DFT results

With r²SCAN, we obtain for tetragonal HfO2 a calculated direct gap Eg,dir of 5.285 eV. As measured, HfO2 (monoclinic, P21/c) has a smallest direct gap of 5.61 eV (powder, 300 K, diffuse reflectance).

Calculations on GeTiO4 (space group P312) (+1% biaxial strain in the (0001) plane, other dimensions held) with HSEsol yield a calculated direct gap Eg,dir of 5.770 eV.

With HSE06@PBE, we obtain for K2Zn3Te4 (space group P-43m) (at 1 GPa) a calculated direct gap Eg,dir of 1.504 eV.

Calculations on GeSi2N4 (space group P21/m) (on the lattice of SnSi2N4) with GFN1-xTB (tight binding) (remark: doubtful: this method may have relaxed the cell to another structure than the given one) yield a calculated direct gap Eg,dir of 2.332 eV.

With HSE06, we obtain for Zr2TiSnS8 (space group C2/m) (+2.4% biaxial strain in the (100) plane) a calculated direct gap Eg,dir of 0.304 eV.

With r²SCAN, we obtain for GaAlSb2 (space group R3m) (+3.38% shear strain between [1-100] and [11-20]) a calculated direct gap Eg,dir of 0.528 eV.

Calculations on BaCaTi2O6 (space group P4mm) with GGA-PBE yield a calculated direct gap Eg,dir of 2.054 eV.

Calculations on a sheet of GeBi2Se2Te2 (-2% uniaxial strain in its plane, at right angles to a shortest lattice vector) with optB88-vdW (remark: doubtful: the gap is so narrow that the bands may be crossed or inverted) yield a calculated direct gap Eg,dir of 0.295 eV.

Calculations on HgF2 (space group Fm-3m) with HSE06@PBE yield a calculated direct gap Eg,dir of 2.969 eV.

Calculations on WMo3S8 (space group P-6m2) with rev-vdW-DF2 yield a calculated direct gap Eg,dir of 1.535 eV.

With PBE+D3(BJ), we obtain for NaCuH2S2 (space group Pccm) (remark: doubtful: it relaxed to a cell whose proportions differ from the given one's by over 8%) a calculated direct gap Eg,dir of 1.862 eV.

With PBE0, we obtain for Mg3ZnO4 (space group R-3m) a calculated direct gap Eg,dir of 5.649 eV.

With GGA-PBE, we obtain for Ge2In2O5 (space group P-3m1) a calculated direct gap Eg,dir of 0.422 eV.

With HSE06@PBE, we obtain for CdZnTe2 (space group R3m) (+3.38% shear strain between [1-100] and [11-20]) a calculated direct gap Eg,dir of 1.440 eV.

Calculations on 3C-AlN with HSE06@PBE yield a calculated direct gap Eg,dir of 5.509 eV. Experiment gives AlN (F-43m) a smallest direct gap of 5.93 eV (film, spectroscopic ellipsometry).

With GGA-PBEsol, we obtain for SnMgGe2N4 (space group Cm) a calculated direct gap Eg,dir of 1.434 eV.